Calculated properties

| Compound | Space group | Case | observed | Method | Result |
|---|---|---|---|---|---|
| ZrSi4C5 | P3m1, trigonal | - | - | SCAN | computed smallest valence-to-conduction band gap at the same k-point 1.279 eV |
| NaSrSb | P63/mmc, hexagonal | - | - | HSE06 hybrid DFT | computed smallest valence-to-conduction band gap at the same k-point 0.292 eV |
| Ga4Si3GeO14 | R-3m, rhombohedral | - | - | evGW@r²SCAN | computed smallest valence-to-conduction band gap at the same k-point 5.024 eV; median photon energy hν for optical transitions 13.36 eV |
| C5FeO5 | C2/c, monoclinic | under biaxial strain of -2.4% in the (100) plane | - | HSE06+D3 | computed smallest valence-to-conduction band gap at the same k-point 4.913 eV |
| mercury dibromide | Cmc21, orthorhombic | - | band gap 3.6 eV (diffuse reflectance) | r²SCAN+D3(BJ) | computed smallest valence-to-conduction band gap at the same k-point 2.687 eV |
| disodium selenide | P63/mmc, hexagonal | - | - | DFT (PBEsol) | computed smallest valence-to-conduction band gap at the same k-point 1.080 eV |
| BaLuTe2H | P4/mmm | - | - | DD-PBE0 | computed smallest valence-to-conduction band gap at the same k-point 1.508 eV |
| Freon 12 | Fdd2, orthorhombic | - | - | GW (G₀W₀@HSE06) | computed smallest valence-to-conduction band gap at the same k-point 10.44 eV |